Simulation summary

Within PET-MAD-S 1.6 (machine-learned potential), Pt2Ge3Se5 (R-3m) is found to have a Hill shear modulus of 29.40 GPa, a VRH Young's modulus of 78.58 GPa, an elastic stiffness c11 of 121.5 GPa, an elastic stiffness c12 of 64.72 GPa, an elastic stiffness c13 of 65.69 GPa and an elastic stiffness c33 of 92.58 GPa.
Within r2SCAN, Pb2SnSTe2 (I4/mmm) is found to have a ΔH_f of -0.40 eV/atom.
WTi2Ge2Si4 (C2/m) was studied in r2SCAN, where its ΔH_f equals -0.24 eV/atom.
Within HSEsol, LiFeBr2I2 (C2) (remark: doubtful: the k-points may have missed a band edge, or a crossing of bands) is found to have a hole conductivity effective mass (directional harmonic mean) of 2.912 m_0.
C8H10INO (P-1) was studied in HSE06+D3, where its volume per atom equals 10.5 Å3/atom.
C4H24Cl2N8NiO8Te4 (P-1) was studied in MGGAC, where its magnetization M equals 0.00 μB/atom.
Within HSE06+BSE, CCl3F (Pnma) is found to have a lowest direct exciton binding energy of 3.258 eV, a lowest bright exciton energy of 4.702 eV and a RI at 589 nm (incl. excitons) of 1.696.
Within LDA, MgNi2Sb (Fm-3m) is found to have a volume per atom of 13.9 Å3/atom. As measured, it has a volume of 13.84 Å³/atom (diffraction).
Within r2SCAN, CoCu2 (P-3m1) (-1.5% biaxial strain in the (0001) plane) is found to have a N(E) within ~0.2 eV of E_F of 0.522 states/eV per atom, a mean carrier speed at the Fermi energy of 5.520 10⁵ m/s, a spin polarization near the Fermi level of -50.41 % and a maximum site-projected spin moment of 1.932 Bohr magnetons.
Ca2OF2 (P-3m1) was studied in r2SCAN, where its elastic stiffness c33 equals 118.9 GPa, its elastic stiffness c44 equals 63.09 GPa, its Voigt-Reuss-Hill Poisson ratio ν_VRH equals 0.295, its aggregate compressional wave velocity V_P equals 6.859 km/s, its transverse acoustic velocity v_T in polycrystalline form equals 3.696 km/s and its θ_D from elastic constants equals 514.6 K.
Within PBEsol, Zr8C4O (P-4m2) is found to have a N(E) within ~0.4 eV of E_F of 0.541 states/eV per atom.
Al2TaNbO8 (Cm) was studied in r2SCAN, where its hole conductivity effective mass (directional harmonic mean) equals 2.775 m_0.
CaAg6Si2 (P4/mmm) was studied in PET-OMAD-S (machine-learned potential), where its elastic stiffness c44 equals 47.18 GPa, its Voigt-Reuss-Hill Poisson ratio ν_VRH equals 0.353, its aggregate compressional wave velocity V_P equals 4.164 km/s, its transverse acoustic velocity v_T in polycrystalline form equals 1.985 km/s and its θ_D from elastic constants equals 255.1 K.
Within SCAN+rVV10, SnO (Pca21) (-1.5% uniaxial strain along [100]) is found to have an electron effective mass m* of 0.46 m_0.
Within LDA, Ta2W3Al2 (R-3m) is found to have a volume per atom of 15.7 Å3/atom.
Ag3CuRu2 (Amm2) was studied in AM05, where its magnetization M equals 0.12 μB/atom.
Within PBEsol, CoNiInSb (Pmn21) is found to have a volume per atom of 15.7 Å3/atom.
Within LDA, NaHgF3 (R3c) (remark: doubtful: it relaxed to a cell whose proportions differ from the given one's by over 8%) is found to have an elastic stiffness c44 of 1.52 GPa.
Sr2IrO4 (P4/mmm) (-3% biaxial strain in the (100) plane, other dimensions held) was studied in HSE06, where its magnetization M equals 0.00 μB/atom. In experiments on unstrained Sr2IrO4 (I41/acd), the saturation moment per atom is 0.02 μB (weak ferromagnetic moment from spin canting, approximate).
Na5H4F (R-3m) was studied in r2SCAN, where its hole conductivity effective mass (directional harmonic mean) equals 2.349 m_0.
LuCoGaO4 (Cm) was studied in r2SCAN, where its shortest center-to-vertex distance in the Co coordination polyhedron equals 1.983 Å and its longest Co–X distance (X = first-shell neighbor) equals 2.316 Å.
MgAuP (P63/mmc) (at 12 GPa) was studied in HSE06, where its computed energy gap equals 0.00 eV.
Within DD-r²SCANH, SrBi2TiO6 (R3) is found to have a computed minimum direct band gap of 4.409 eV.
Within BEEF-vdW, Mn3Fe4Co (P2/m) (at 20 GPa) is found to have a magnetization M of 1.55 μB/atom.
Cu2InGa4 (C2/m) was studied in vdW-DF-cx, where its N(E) within ~0.2 eV of E_F equals 0.321 states/eV per atom.
Mn4FeRu3Ni4In4 (P-43m) was studied in AM05, where its N(E) within ~0.4 eV of E_F equals 0.912 states/eV per atom, its spin polarization near the Fermi level equals 13.85 % and its maximum site-projected spin moment equals 3.311 Bohr magnetons.
Within PBEsol, Ba2YBiO2Te3 (Cm) is found to have a volume per atom of 28.7 Å3/atom.
Within HSE06, In2GaAlS4 (I-4) is found to have a lattice parameter a of 6.904 Å, a lattice constant c of 8.417 Å, a density of 3.763 g cm⁻³ and a nearest-neighbor distance averaged over all atoms of 2.485 Å.
InSiO3 (P-31m) (-2% uniaxial strain along [1-100]) was studied in evGW0@r²SCAN, where its computed energy gap equals 4.46 eV.
Within PET-OMAD-S (machine-learned potential), Ti2InN MAX phase (-1.6% uniaxial strain along [1-100]) is found to have an E(ε) − E(0) of 1.964 meV/atom and a uniaxial stress σ (positive in tension) of -3.054 GPa.
Within PET-MAD-S 1.6+D3(BJ) (machine-learned potential), Hf4SnS3Se7 (P3m1) (+1.6% uniaxial strain along [1-100], other dimensions held) is found to have an E(ε) − E(0) of 2.294 meV/atom and a uniaxial stress σ (positive in tension) of 1.862 GPa.
bixbyite indium(III) oxide (Ia-3) (+1.5% biaxial strain in the (111) plane) was studied in HSE06, where its computed minimum direct band gap equals 2.461 eV. In experiments on unstrained In2O3 (Ia-3), the band gap is 2.89 eV.